Calculated properties

SnCrO<sub>4</sub> [I-4m2]
functional: MACE-MPA-0 (machine-learned potential)
mean atomic volume: 12.7 A^3/atom

AlAg<sub>5</sub> [Cmmm]
functional: GGA-PBEsol
mean atomic volume: 16.4 A^3/atom

Sc2Te [I4/mmm]
functional: GGA-PBEsol
mean atomic volume: 21.9 A^3/atom

PbSn<sub>3</sub>Ca<sub>2</sub>Sr<sub>2</sub>Te<sub>8</sub> [C2/m]
functional: r²SCAN
mean atomic volume: 34.5 A^3/atom

Ir3CuZn4 [I4/mmm]
functional: GGA-PBEsol
mean atomic volume: 13.2 A^3/atom

Ca<sub>3</sub>Sr<sub>3</sub>As<sub>4</sub>P<sub>2</sub> [P-62m]
functional: GGA-PBEsol
mean atomic volume: 27.1 A^3/atom

AlIn<sub>5</sub>As<sub>6</sub> [P31m]
functional: r²SCAN
mean atomic volume: 27.4 A^3/atom

Al<sub>5</sub>PSb<sub>4</sub> [I-4]
functional: GGA-PBEsol
mean atomic volume: 27.1 A^3/atom

Ir<sub>6</sub>TiMg<sub>5</sub> [Immm]
functional: r²SCAN
mean atomic volume: 14.7 A^3/atom

Fe<sub>2</sub>PtRe [C2/m]
functional: GGA-PBEsol
remark: not the ground state
mean atomic volume: 12.4 A^3/atom

Ni<sub>6</sub>PtCo<sub>2</sub> [C2/m]
functional: r²SCAN
mean atomic volume: 11.2 A^3/atom

AuKS<sub>2</sub> [P4/mbm]
functional: HSE06
mean atomic volume: 25.5 A^3/atom

HfCoFeSi<sub>2</sub> [I-4m2]
functional: GGA-PBEsol
mean atomic volume: 13.1 A^3/atom

Bi<sub>2</sub>LaSb<sub>2</sub> [Cmcm]
functional: GGA-PBEsol
mean atomic volume: 29.1 A^3/atom

GaV<sub>4</sub>MgC<sub>2</sub> [P-6m2]
functional: PET-OMAD-S (machine-learned potential)
mean atomic volume: 12.2 A^3/atom

TiHf<sub>4</sub>N<sub>4</sub> [I4/m]
functional: r²SCAN
mean atomic volume: 12.4 A^3/atom

Pt<sub>8</sub>Ti [I4/mmm]
functional: r²SCAN
mean atomic volume: 15.2 A^3/atom
lab value: volume 14.96 Å³/atom (diffraction)

Sc5SiS4 [I4/m]
functional: PET-MAD-S 1.6 (machine-learned potential)
mean atomic volume: 18.3 A^3/atom

LaPt4Al3 [C2/m]
functional: SevenNet-0 (machine-learned potential)
mean atomic volume: 18.1 A^3/atom

germanium oxide (GeO<sub>2</sub>) [C2/m]
functional: r²SCAN+rVV10
mean atomic volume: 9.7 A^3/atom
lab value: GeO2 (P42/mnm): volume 9.21 Å³/atom (diffraction)

BiSc<sub>2</sub>SbSe<sub>6</sub> [Cm]
functional: LDA
mean atomic volume: 24.5 A^3/atom

monoclinic AlGaIn2O6 [Cm]
functional: rev-vdW-DF2
mean atomic volume: 12.6 A^3/atom

BaCaPt3Cu [R3m]
functional: optB88-vdW
mean atomic volume: 20.2 A^3/atom

NbTa<sub>4</sub>TiGe<sub>3</sub> [R3]
functional: HSE06
mean atomic volume: 17.9 A^3/atom

PdRhIr [P-3m1]
functional: GGA-PBEsol
mean atomic volume: 14.0 A^3/atom

Ag<sub>3</sub>NiCo<sub>4</sub> [Cmmm]
functional: GGA-PBEsol
mean atomic volume: 12.8 A^3/atom

Co<sub>8</sub>Si [I4/mmm]
functional: GGA-PBEsol
mean atomic volume: 10.4 A^3/atom

Zn<sub>2</sub>Pd<sub>3</sub>AgSi<sub>4</sub> [C2]
functional: GGA-PBEsol
mean atomic volume: 16.2 A^3/atom

BiLaO<sub>4</sub> [C2/c]
functional: r²SCAN
mean atomic volume: 14.9 A^3/atom

VIr8Ni2 [C2/m]
functional: GGA-PBEsol
mean atomic volume: 13.3 A^3/atom

BST50 (BaSrTi<sub>2</sub>O<sub>6</sub>) [R3m]
functional: r²SCAN
mean atomic volume: 12.5 A^3/atom

Tb<sub>2</sub>B<sub>2</sub>C<sub>3</sub> [Cmmm]
functional: PET-OMat-S (machine-learned potential)
mean atomic volume: 11.9 A^3/atom